Simulation summary

formula & space group & system & functional & remark & result & observed \\
\hline
FeCo4Sn5 & P4/mmm & on the lattice of FeCo4Ga5 & DFT (r2SCAN) & - & density of states within about 0.2 eV of the Fermi level 0.715 states/eV per atom & - \\
rhombohedral S & R3̄, No. 148 & - & DD-r²SCANH & - & onset of strong absorption (10 per μm) 4.920 eV; reflectance at 589 nm 15.27 %; refractive index at 589 nm 2.283; extinction coefficient at 589 nm 0.000; refractive index at 193 nm 2.564; extinction coefficient at 193 nm 1.427 & S (orthorhombic, Fddd): refractive index = 2.04 (at 589 nm, anisotropic crystal) \\
orthorhombic Cs₂MgSi & Cmcm, No. 63 & - & SOGGA & - & bulk modulus 13 GPa & - \\
cubic La₂AgHg & Fm3̄m, No. 225 & - & SG4 & - & bulk modulus 57 GPa & - \\
hexagonal CaPt₆B₂ & P6/mmm, No. 191 & - & PET-OMAD-S (machine-learned potential) & - & volume 16.1 Å³ per atom & - \\
Ge2SeTe & - & sheet & hybrid DFT (HSE06) & - & computed smallest direct gap 1.051 eV & - \\
rhombohedral CdZn₆Se₇ & R3m, No. 160 & (0001) plane strained biaxially by +1.5% & DFT (PBEsol) & - & computed band gap 0.85 eV & - \\
VTi5ZrN7 & R3m & - & SevenNet-l3i5 (machine-learned potential) & - & lowest optical phonon at the zone centre (negative if imaginary) 82.10 cm⁻¹ & - \\
rhombohedral Sn₃Ge₄S₃Se₄ & R3m, No. 160 & - & DFT (r2SCAN) & doubtful: it includes the strain energy of another functional's geometry & formation energy -0.23 eV per atom & - \\
orthorhombic Fe₄Co₃NiB₄ & Amm2, No. 38 & - & DFT (PBEsol) & - & formation energy -0.34 eV per atom & - \\
Y2AsP & P4/mmm & - & r²SCAN+rVV10 & doubtful: it includes the strain energy of another functional's geometry & formation energy -1.87 eV per atom & - \\
Hf2Si & I4/mcm & - & hybrid DFT (HSE06) & - & elastic constant C33 287.5 GPa; elastic constant C44 124.8 GPa; Poisson's ratio (Hill average) 0.203; longitudinal speed of sound in a polycrystal 5.078 km/s; transverse speed of sound in a polycrystal 3.101 km/s; elastic Debye temperature 384.2 K & - \\
orthorhombic V₂Co₃Cu & Amm2, No. 38 & - & SOGGA11 & - & density of states within about 0.2 eV of the Fermi level 0.887 states/eV per atom; spin polarisation near the Fermi level -34.52 %; largest spin moment on one atom 1.010 μB & - \\
GeGa₂Se₄ & - & 2D slab & LDA (VWN) & - & density of states within about 0.2 eV of the Fermi level 0.205 states/eV per atom & - \\
rhombohedral Cd₃Hg₂Se₄Te & R3m, No. 160 & - & Stillinger-Weber (force field) & - & lowest optical phonon at the zone centre (negative if imaginary) 30.74 cm⁻¹ & - \\
orthorhombic Cu₄Hg₂SnGeSe₈ & Amm2, No. 38 & - & DFT (PBEsol) & - & formation energy -0.24 eV per atom & - \\
trigonal BaYCu₂Sn₂ & P3̄m1, No. 164 & - & HSE12s & - & computed band gap 0.00 eV & - \\
tetragonal KGaGeO₄ & I4̄, No. 82 & uniaxially strained by -1% along [110] & CHGNet 0.3.0 (machine-learned potential) & - & volume 17.1 Å³ per atom & - \\
C8H5ClN4 & P-1 & +0.5% biaxial strain in the (001) plane & CHGNet 0.3.0+D3(BJ) (machine-learned potential) & - & volume 11.1 Å³ per atom & unstrained C8H5ClN4 (P-1): volume = 11.48 Å³/atom (187 K, diffraction) \\
orthorhombic V₃GaC & Cmcm, No. 63 & at 6 GPa & DFT (r2SCAN) & - & density of states within about 0.2 eV of the Fermi level 0.556 states/eV per atom & - \\
hexagonal RbPuCO₅ & P6₃/mmc, No. 194 & - & hybrid DFT (HSE06) & - & largest spin moment on one atom 3.259 μB & - \\
monoclinic Rb₂CrV₄O₁₃ & C2, No. 5 & - & PBE+U & - & volume 18.1 Å³ per atom & - \\
GaAl5N5Sb & P3m1 & - & r²SCAN+rVV10 & - & density of states within about 0.4 eV of the Fermi level 0.089 states/eV per atom & - \\
cubic ThPb & Pm3̄m, No. 221 & - & hybrid DFT (HSE06) & - & density of states within about 0.2 eV of the Fermi level 1.431 states/eV per atom & - \\